Computed values

ErPtBi (F-43m), lattice parameters set to ErPtSb values by r²SCAN → net magnetic moment 0.98 μB/atom
BaCaCu2P2 (P-3m1) by PET-MAD-S 1.6 (machine-learned potential) → shear modulus (Hill average) 46.97 GPa, Young's modulus (Hill average) 114.5 GPa, elastic constant C11 146.5 GPa, elastic constant C12 32.19 GPa, elastic constant C13 38.33 GPa, elastic constant C33 106.5 GPa
BaCu2 (P6/mmm) by PBEsol → lattice constant a 4.302 Å, lattice constant c 4.380 Å, density 6.254 g/cm³, mean distance to the nearest neighbour 2.760 Å
V2Al (I4/mmm) by LDA → volume 13.4 Å³/atom
Na2CaHfTe4 (P2/m) by HSE06 → lattice constant a 7.613 Å, lattice constant b 4.302 Å, lattice constant c 7.861 Å, density 5.249 g/cm³, mean distance to the nearest neighbour 3.021 Å, β of the conventional cell 107.8 °
Y2ScInN4 (Cmmm), at 7.5 GPa by PBEsol → volume 12.7 Å³/atom
InGaAlN3 (Cm) by LDA → mean electron effective mass 0.18 m_e
V5Ag (Cmmm) by HSE06 → formation energy 0.16 eV/atom
Ga3In2Bi5 (I-4m2) by PBEsol → density of states within about 0.2 eV of the Fermi level 0.130 states/eV per atom, shear modulus (Hill average) 16.12 GPa, Young's modulus (Hill average) 42.51 GPa, elastic constant C11 62.15 GPa, elastic constant C12 23.17 GPa, elastic constant C13 31.75 GPa
GaAlNAs (P3m1), pressure: 6 GPa by r²SCAN → calculated band gap 0.00 eV
In3GaP2Sb2 (C2/m) by PET-OMat-S (machine-learned potential) → lowest optical phonon at the zone centre (negative if imaginary) -42.59 cm⁻¹
alpha-O (C2/m), at 6 GPa by BLYP+D3 → lowest optical phonon at the zone centre (negative if imaginary) 45.94 cm⁻¹
KSr2O6I (R-3), -0.75% equibiaxial strain in (11-20) by SevenNet-l3i5 (machine-learned potential) → volume 16.1 Å³/atom
LiZrIrSi (F-43m) by PET-MAD-S 1.6 (machine-learned potential) → bulk modulus 149 GPa
CaCo2SiP (Fmm2) by optB88-vdW → calculated band gap 0.00 eV
β-cadmium diphosphide by HSE06 → calculated smallest direct gap 2.316 eV; vs expt.: band gap = 2.02 eV (single crystal, 293 K)